How well do first-principles methods describe rhombohedral KAsF6?

### Highest zone-center phonon (calculated without LO-TO splitting)
| source | value | notes |
|---|---|---|
| lab | 703 cm⁻¹ | powder, infrared absorption |
| r²SCAN | 671 cm⁻¹ | calculated |
| GGA-PBE | 641.1 cm⁻¹ | calculated |

### Lattice constant c
| source | value | notes |
|---|---|---|
| lab | 7.274 Å | 291 K, diffraction |
| lab | 7.32 Å | single crystal, single-crystal XRD |
| GGA-PBE | 7.394 Å | calculated |

### Volume
| source | value | notes |
|---|---|---|
| lab | 14.17 Å³/atom | 291 K, diffraction |
| PBE+D4 | 14.49 Å³/atom | calculated |
| PET-MAD-S 1.6 (machine-learned potential) | 13.71 Å³/atom | calculated |
| HSE | 15.11 Å³/atom | calculated |
| GGA-PBE | 15.41 Å³/atom | calculated |
| MACE-MPA-0 (machine-learned potential) | 15.99 Å³/atom | calculated |
| PBE+D3 | 14.23 Å³/atom | calculated |
| DFT-LDA | 12.3 Å³/atom | calculated |
| r²SCAN | 15.44 Å³/atom | calculated |
| PBE0 | 15.05 Å³/atom | calculated |

### Lattice constant a
| source | value | notes |
|---|---|---|
| lab | 7.348 Å | 291 K, diffraction |
| lab | 7.39 Å | single crystal, single-crystal XRD |
| GGA-PBE | 7.597 Å | calculated |